DFT results

According to LDA (VWN), Pd2P (space group Fm-3m) (on the lattice of Cu2P) has a computed band gap of 0.00 eV. At the r²SCAN level, chalcopyrite MgSiP₂ (+2% strain applied along the [110] axis) shows a strain energy per atom of 2.127 meV atom⁻¹ and a stress along the uniaxial loading direction (positive for tension) of 1.622 GPa. At the GGA-PBEsol level, Al₃Ga₄InAs₈ (space group R3m) shows a volume of 23.4 Å³/atom. At the HSE06+D3(BJ) level, ReNb₂ZrS₈ (space group P3m1) shows a ΔH_f of -1.14 eV atom⁻¹. According to r²SCAN, HgKLiTe (space group F4̄3m) has a volume of 29.6 Å³/atom. At the SCAN+rVV10 level, GaInSc₂N₄ (space group R3m) (+2.4% uniaxial deformation along [0001], cell otherwise fixed) shows a computed band gap of 1.24 eV. According to r²SCAN, GaZnAg₂ (space group Cmmm) has a lowest zone-center optical phonon frequency (negative if imaginary) of -35.43 cm-1. According to MACE-MPA-0 (machine-learned potential), PbTa₂ (space group I4/mmm) has a volume of 19.5 Å³/atom. At the r2SCAN+D3(BJ) level, GaSe (space group Fm3̄m) shows a volume of 20.1 Å³/atom. Experimentally, GaSe (P63/mmc) has a volume of 24.24 Å³/atom (diffraction). According to r2SCANh, Mg2Si (space group Fm-3m) (-1.2% uniaxial strain along [001]) has a computed band gap of 0.70 eV. In experiments on unstrained Mg2Si (antifluorite, Fm-3m), the band gap is 0.77 eV (0 K). According to DFT-LDA, NiAs-type CoS (remark: without LO-TO splitting) has a highest optical phonon frequency at Γ of 329 cm-1. At the HSE level, AlCo₂Mn (space group Fm3̄m) (+1.6% equibiaxial strain in (001)) (remark: doubtful) shows a strain energy per atom of 2.209 meV atom⁻¹ and an average of the two in-plane principal stresses (tension taken as positive) of 2.302 GPa. According to GGA-PBEsol, ScZn₂LiSe₄ (space group I4̄2m) has a static k value of 9.6. At the GGA-PBEsol level, Zn₄Mg₄S₅Se₃ (space group P3m1) shows an electron effective mass of 0.19 m₀. At the PET-OMat-S+D3(BJ) (machine-learned potential) level, AlGa₂Te₃ (space group C2/m) (-2.4% strain applied along the [010] axis) (remark: without LO-TO splitting) shows a highest optical phonon frequency at Γ of 375 cm-1. According to optB86b-vdW, Au₂NbCd (space group P4/mmm) has a ΔH_f of -0.18 eV atom⁻¹. At the GGA-PBEsol level, BaErB2O6 (space group R-3) shows a volume of 13.6 Å³/atom. According to GGA-PBEsol, MgCd3S4 (space group I-42m) has a static k value of 8.8. According to GGA-PBEsol, RuWSiGe₃ (space group Amm2) has a longitudinal sound velocity v_l (polycrystalline) of 5.435 km s⁻¹, a polycrystalline transverse sound velocity of 2.967 km s⁻¹ and an elastic Debye temperature θ_D of 404.3 K. At the GGA-PBEsol level, Na2Au2Ba2TeSe3 (space group P1) (remark: doubtful) shows a harmonic average of the effective mass of holes over crystal directions of 0.662 m₀. According to r²SCAN, In₅Mg₃Au₄ (space group P4̄3m) has a density of 8.771 g/cm³, a mean nearest-neighbour (NN) spacing of 2.796 Å, a cell parameter a of 6.476 Å and an Au-site bond length averaged over the 8 nearest neighbours of 2.804 Å. According to HSE, Co₂RuNb (space group P4/mmm) (sheared by +3% between the [001] and [110] axes) has a lowest zone-center optical phonon frequency (negative if imaginary) of 174.9 cm-1. According to HSE06+D3(BJ), NbTa₃S₈ (space group R3̄m) (at the lattice parameters of Ta₃NbSe₈) (remark: without LO-TO splitting) has a highest optical phonon frequency at Γ of 388 cm-1. According to GGA-PBEsol, MgScHf (space group P3m1) has an electronic density of states near the Fermi level (within about 0.2 eV) of 0.996 states/eV per atom, a Fermi velocity averaged over the Fermi surface of 1.942 10⁵ m/s, an arithmetic mean of the Voigt and Reuss shear moduli of 35.91 GPa, a VRH-averaged elastic modulus E of 90.65 GPa, a stiffness matrix element C11 of 122.0 GPa and a stiffness matrix element C12 of 49.08 GPa. At the MACE-MPA-0 (machine-learned potential) level, Cd2Mg3ZnO6 (space group P1) (remark: without LO-TO splitting) shows a highest optical phonon frequency at Γ of 504 cm-1. At the GGA-PBEsol level, AlZnLa (space group Imm2) (-1% equibiaxial strain in (001)) shows a volume of 21.9 Å³/atom. At the r2SCAN+D3(BJ) level, scheelite VScO₄ (-0.75% equibiaxial strain in (001)) shows a lowest zone-center optical phonon frequency (negative if imaginary) of 181.9 cm-1, an orientationally averaged electronic relative permittivity ε_r,∞ of 5.546, a long-wavelength index of refraction (isotropic average) of 2.355 and a n_e − n_o of -0.162. According to HSE, Pd₄TaMg₃ (space group P4/mmm) has a ΔH_f of -0.71 eV atom⁻¹. According to DFT-LDA, Rb₄ClBr₃ (space group Pm3̄m) (+2.4% strain applied along the [110] axis) has a computed minimum direct band gap of 3.897 eV. At the GGA-PBEsol level, Al₂Zn₂CaSe₆ (space group P1) shows an electron effective mass of 0.21 m₀. According to PET-OMAD-S (machine-learned potential), MgSO₄ (space group Cmcm) (under 2.5 GPa pressure) (remark: without LO-TO splitting) has a highest optical phonon frequency at Γ of 1255 cm-1. Experimentally, MgSO4 (Pnma) at ambient pressure has a highest zone-centre phonon of 1256 cm⁻¹ (powder, Raman spectroscopy). According to HSE, RhTe₅ (space group Cmmm) (under 1.5 GPa pressure) has a computed band gap of 0.00 eV.